We ran revTPSS on PbCdSSe [R3m, #160] (uniaxial [0001] strain of +1%) and found that its average volume per atom is 24.5 Å³/atom.
When NaLiTaNbO6 [R3, #146] (uniaxial [1-100] strain of +0.5%) is calculated with PBE0@PBE, the calculated lowest direct band-gap energy E_dir is 5.784 eV.
We ran r2SCAN on CaYAsS [P4/mmm, #123] and found that its formation energy is -2.10 eV atom⁻¹.
When HfPbCSn [P3m1] is calculated with PBE, the average volume per atom is 22.3 Å³/atom.
When CuScO2 [P-6m2] is calculated with MACE-MPA-0 (machine-learned potential), the average volume per atom is 12.4 Å³/atom. In experiments on CuScO2 (P63/mmc), the volume is 12.78 Å³/atom (200 K, diffraction).
We ran PBEsol on HfCrCSi [R3m, #160] and found that its DOS near E_F (about ±0.2 eV) is 0.603 states/eV per atom and its average v_F is 2.346 10⁵ m/s.
We ran PBE+U on NaMn2BiO4 [P4/nmm, #129] and found that its unit cell dimension a is 7.728 Å and its lattice constant c is 4.390 Å.
When TaVO5 [Pm, #6] (12 GPa) is calculated with PET-OMat-S (machine-learned potential), the average volume per atom is 11.5 Å³/atom. When TaVO5 (Pnma) at ambient pressure is measured, the volume is 16.19 Å³/atom (diffraction).
We ran PBE on Zn4Sn2SiGeN8 [P1, #1] (-2% (001) biaxial strain) and found that its directionally averaged hole effective mass (harmonic mean) is 0.448 m_0, its strain energy is 9.607 meV atom⁻¹ and its avg. in-plane stress (+ = tension) is -6.071 GPa.
When ZrP2S6 [Fdd2, #43] (+1.2% (100) biaxial strain) is calculated with PBE, the average electron effective mass is 1.55 m_0.
When CaNb2O6 [R3, #146] is calculated with PBEsol (remark: doubtful), the directionally averaged hole effective mass (harmonic mean) is 3.670 m_0.
When TaSi3C2Ge2 [Cmm2, #35] is calculated with r2SCAN, the calculated band-gap energy is 0.00 eV.
We ran PET-MAD-S 1.6 (machine-learned potential) on VTiC2 [P4/mmm, #123] and found that its formation energy is -0.80 eV atom⁻¹.
We ran PBE on CaMn2P2 [P-3m1, #164] (ferromagnetic (11-20) planes stacked antiferromagnetically) and found that its calculated band-gap energy is 0.00 eV.
When W4Nb [R-3m] is calculated with PBE, the DOS near E_F (about ±0.2 eV) is 0.392 states/eV per atom.
We ran PET-OMat-S (machine-learned potential) on Ga3Al5N3As5 [Cm, #8] (+1.5% (100) biaxial strain) and found that its average volume per atom is 19.4 Å³/atom.